{"compound": "PtFe2", "space_group": "No. 225", "method": "r2SCAN", "cell volume per atom [Å3/atom]": 17}
{"compound": "FeC2N2S2", "space_group": "No. 2", "method": "r2SCAN+rVV10", "remark": "doubtful", "directionally averaged hole effective mass (harmonic mean) [m0]": 7.254, "Voigt–Reuss–Hill shear modulus [GPa]": 13.25, "polycrystalline Young's modulus (Hill) [GPa]": 34.06, "highest zone-center phonon frequency of the computed cell [cm-1]": 2154, "largest local spin magnetic moment μ_spin [μ_B]": 3.351, "Hill-averaged Poisson ratio": 0.285, "experiment": "FeC2N2S2 (C2/m): ordered moment = 4.95 μB (for Fe, 10 K, neutron powder diffraction)"}
{"compound": "IrPdCuAl", "space_group": "F-43m", "method": "HISS", "remark": "without LO-TO splitting", "highest-frequency Γ mode without LO–TO splitting [cm-1]": 297}
{"compound": "Zr4S5Te3", "space_group": "No. 156", "method": "BEEF-vdW", "cell volume per atom [Å3/atom]": 28}
{"compound": "Mg4HgSe2Te3", "space_group": "No. 44", "method": "TASK", "computed bandgap [eV]": 2.3}
{"compound": "BaPdO3", "space_group": "P63mc", "method": "r2SCAN", "cell volume per atom [Å3/atom]": 15}
{"compound": "phi-AgIn2", "space_group": "I4/mcm", "system": "-4.5% biaxial strain in the (110) plane", "method": "r2SCAN+D4+SOC", "D(E) averaged from about 0.2 eV below to about 0.2 eV above EF [states/eV per atom]": 0.343, "half-trace of the in-plane stress tensor (compression negative) [GPa]": -4.434}
{"compound": "Ta4Nb4MnFe", "space_group": "No. 65", "system": "+1.6% [010] uniaxial strain", "method": "r2SCAN+SOC", "remark": "doubtful", "strain energy per atom [meV per atom]": 3.345}